Calculated properties

Formula & Symmetry & Theory & Remark & Result & observed \\
\hline
Re$_2$AgB$_3$ & P$\bar{3}$m1, trigonal & r2SCAN+rVV10, with independent particles & - & film's extinction coefficient k at 193 nm 2.05; film's refractive index n at 193 nm 2.02; thickness for an optical density of 3 at 193 nm 51 nm & - \\
FeAsO$_4$ (ferric arsenate) & Cmmm, orthorhombic & r2SCAN+U & - & bulk modulus 215 GPa & - \\
half-Heusler yttrium platinum antimonide & - & HSE06 & - & calculated band gap 0.8 eV & band gap = 0.16 eV (high-temperature resistivity) \\
Os$_2$TiSi & Fm$\bar{3}$m, cubic & r2SCAN & - & formation energy -0.7 eV/atom & - \\
W5Al3 & P4/mmm & r2SCAN & - & bulk modulus 222 GPa & - \\
Rb$_3$Te(111) slab & Pnma, orthorhombic & r2SCAN & - & surface energy 0.1 J/m2 & - \\
HgAlSbTe & Pmm2 & r2SCANh & - & volume 32 Å³/atom & - \\
LiIn$_2$Al$_3$S$_8$ & R3m, rhombohedral & r2SCAN+rVV10 & - & density 3.48 g/cm³; energy above competing phases 8 meV/atom; cohesive energy 4.19 eV/atom & - \\
MgPd$_3$O$_6$ & Cmmm, orthorhombic & HSE06 & - & net magnetic moment 0.0 μB/atom & - \\
MgZnAl$_2$Sb$_2$Te$_2$ & Pmn2$_1$, orthorhombic & r2SCAN & - & bulk modulus 48 GPa & - \\
Cs$_2$W$_3$Mo$_3$Te$_3$Se$_3$ & P$\bar{6}$, hexagonal & r2SCAN+rVV10 & - & bulk modulus 33 GPa & - \\
pilsenite (Bi$_4$Te$_3$) & - & rev-vdW-DF2 & - & net magnetic moment 0.0 μB/atom & - \\
cubic barium stannate(210) slab & Pm$\bar{3}$m, cubic & r2SCAN & - & surface energy 1.4 J/m2 & - \\
Ba2BiAlTe3Se2 & P21/c & r2SCAN & - & bulk modulus 26 GPa & - \\
CsKFe2Si2O8 & P21 & r2SCAN+U+rVV10 & - & bulk modulus 34 GPa & - \\
V$_3$O$_7$ (trivanadium heptoxide) & Pmm2, orthorhombic & r2SCAN+U+rVV10 & the magnetic order is undecided & largest atomic moment 0.41 μB; magnetisation 0.10 T; size of the spin polarisation at Fermi level 100 %; lead of parallel spins over the best other order 0.2 meV per magnetic atom & - \\